## TaMoIr10 in C2/m
AM05+SOC results
calculated band-gap energy: 0.0 eV

## NiCu in Amm2
r2SCAN results
net spin moment: 0.2 Bohr magnetons per atom

## 3R-WS2 in R3m, uniaxially strained by +0.5% along [11-20]
HSE06+D3(BJ) results
calculated lowest direct band-gap energy E_dir: 2.305 eV
observed: unstrained WS2 (3R, R3m): smallest direct gap 2.06 eV (77 K, A exciton transition energy, exciton binding not added)

## AgYTe2 in P-3m1
TM results
formation energy per atom: -0.9 eV per atom

## AlZnCa in P-62m
LDA results
atomic volume: 20 Å³/atom

## Ga2Sb in P63/mmc, +1.2% uniaxial strain along [0001]
PBEsol results
remark: doubtful
strain energy: 0.747 meV atom⁻¹

## CdSiF6 in R-3, under biaxial strain of -1% in the (10-10) plane
LDA results
atomic volume: 11 Å³/atom

## W5MnSi2 in P-4m2
r2SCAN results
mean density of states in a window of roughly ±0.4 eV centred on EF: 0.519 states/eV per atom
G_Hill: 146.2 GPa
Hill-averaged Young's modulus: 375.7 GPa
maximum phonon frequency at Γ (simulation cell): 373.4 cm⁻¹
ν_VRH: 0.285
longitudinal sound speed in the polycrystalline material: 5.688 km/s

## palmierite-type Nb2Ba3O8
DD-r2SCANH+SOC results
calculated band-gap energy: 7.5 eV

## AuBr3 in R-3m
r2SCAN results
atomic volume: 31 Å³/atom
observed: AuBr3 (P21/c): volume 30.66 Å³/atom (diffraction)

## Ge3Sn2SeTe4 in I4mm
optB88-vdW results
remark: doubtful: the gap is so narrow that the bands may be crossed or inverted
calculated band-gap energy: 0.1 eV

## Ti2PtPdGa2 in P-6m2, at 12 GPa
PBEsol results
atomic volume: 14 Å³/atom

## ScMgNO in Pmma
MACE-MPA-0 (machine-learned potential) results
softest optical mode frequency at q = 0 (negative if unstable): 129.3 cm⁻¹

## Co2WTa3 in Fmm2, (001) plane strained biaxially by +1.5%, remaining dimensions unchanged
r2SCAN results
softest optical mode frequency at q = 0 (negative if unstable): 82.25 cm⁻¹

## Ba3In4O9 in R32
r2SCAN results
remark: doubtful
orientationally averaged effective hole mass (harmonic average): 1.602 m0

## ordered In0.4Ga0.6Sb in R3m
PBEsol results
atomic volume: 31 Å³/atom

## Rh2SrP2 in I4/mmm, cell parameters taken from BaRh2P2
PBEsol results
softest optical mode frequency at q = 0 (negative if unstable): 73.75 cm⁻¹

## NiPdBaSi in R3m
r2SCAN results
ρ(300 K): 19 uOhm cm

## TiRb2Br2Cl4 in I4/mmm
PBEsol results
orientationally averaged electronic relative permittivity εr,∞: 3.697
isotropically averaged refractive index n(λ → ∞): 1.923
linear birefringence (e-ray index minus o-ray index): 0.090

## Al4GaN2As3 in R3m, under biaxial strain of +0.75% in the (0001) plane
PET-MAD-S 1.6 (machine-learned potential) results
atomic volume: 18 Å³/atom

## Ta5NbC4 in P4/m, at 3 GPa
LDA+SOC results
mean density of states in a window of roughly ±0.2 eV centred on EF: 0.413 states/eV per atom

## CdGeAsSb in Cc
PET-OMat-S (machine-learned potential) results
softest optical mode frequency at q = 0 (negative if unstable): 35.46 cm⁻¹

## AlPt2La2 in Immm, cell parameters taken from La2Ni2Al
HSE06 results
calculated band-gap energy: 0.0 eV

## Ti3Pd5 in P4/mmm, -0.8% biaxial strain in the (110) plane
HSE06 results
calculated band-gap energy: 0.0 eV